First-principles data

1. Fr1 Li1 Mg1 Te2 in I-4m2: r2SCAN+rVV10 atomic volume 34 Å³ per atom
2. Pd3 Y2 Zn5 in C2/c: r2SCAN atomic volume 18 Å³ per atom
3. Ca2 La1 Pt1 in Cmcm: r2SCAN atomic volume 32 Å³ per atom
4. LaY5Ag4 in P4/mmm: r2SCAN atomic volume 26 Å³ per atom
5. Nb1 Pt6 W1 in P-6m2: r2SCAN atomic volume 15 Å³ per atom
6. Sc4Rh2AuIn in R-3m: r2SCAN atomic volume 19 Å³ per atom
7. Cu1 La1 Se2 in P21/c: r2SCAN+rVV10 atomic volume 23 Å³ per atom [measured: volume 23.06 Å³/atom (diffraction)]
8. Cl2 O12 Ra6 Ru3 in P-3m1: r2SCAN atomic volume 21 Å³ per atom
9. potassium tetrathiovanadate(V) (K3VS4) in Pnma: r2SCAN+rVV10 atomic volume 27 Å³ per atom [measured: volume 27.56 Å³/atom (diffraction)]
10. Hf3TiN2 in Amm2: r2SCAN atomic volume 15 Å³ per atom
11. KTl2PrI6 in R3: r2SCAN+rVV10 atomic volume 47 Å³ per atom
12. Li1 Mn1 Na1 O3 in C2/m: r2SCAN+U atomic volume 9 Å³ per atom